DFT results

Task: estimate the SevenNet-l3i5 (machine-learned potential) result for HfSnGe2O8 (I-4) (-0.8% uniaxial strain along [001]).
Answer: volume 10.6 Å³/atom

Q: What does PBE give for LiC (Immm) (remark: without LO-TO splitting)?
A: The top optical phonon is 1883 cm-1.
When it is measured, the highest zone-centre phonon is 1872 cm⁻¹ (powder, Raman at room temperature).

Task: estimate the WC result for wurtzite AlP (No. 186).
Answer: volume 20.7 Å³/atom

Task: estimate the PBE result for Ba2InNbO6 (P4/mmm) (at 6 GPa) (remark: doubtful: the gap is so narrow that the bands may be crossed or inverted).
Answer: computed smallest direct gap 1.432 eV